Task: estimate the GGA-PBEsol result for Ba2ZrS4 in I4/mmm (-1% biaxial strain in the (001) plane).
Answer: lattice strain perpendicular to the (001) planes 0.543 %

Task: estimate the GGA-PBE result for a 2D sheet of ordered GaSe$_{0.5}$S$_{0.5}$ (remark: doubtful).
Answer: ionization potential 6.18 eV

Task: estimate the GGA-PBE result for Fe1 S3 Se1 Ti2 in Cm, #8.
Answer: DOS near E$_F$ (about ±0.2 eV) 0.556 states/eV per atom

Q: What does GGA-PBE give for Mo1 O8 Pb2 W1 in I-4, #82 (biaxial ε$_∥$ = -1.5%, (100) plane) (remark: doubtful)?
A: The directionally averaged hole effective mass (harmonic mean) is 1.484 mₑ.

Q: What does GGA-PBE give for N7 Nb4 Ta3 in I4/mmm, #139 (biaxial ε$_∥$ = -3%, (001) plane)?
A: The DOS near E$_F$ (about ±0.4 eV) is 0.446 states/eV per atom, the E$_{strained}$ − E$_{unstrained}$ is 45.29 meV/atom and the direction-averaged in-plane stress σ$_{ip}$ (positive for tension) is -21.58 GPa.

Q: What does CHGNet 0.3.0 (machine-learned potential) give for a 2D sheet of Ge1 I2?
A: The minimum optical phonon frequency ω$_{min}$ at the Γ point (imaginary modes negative) is -73.04 1/cm.

Q: What does DFT-LDA give for fcc Co?
A: The volume per atom is 10.0 A^3/atom.
In the lab, Co (Fm-3m) shows a volume of 11.17 Å³/atom (diffraction).

Q: What does GGA-PBEsol give for ZrVTa2Ti2C6 in P3m1 (-1% biaxial strain in the (0001) plane)?
A: The volume per atom is 10.4 A^3/atom.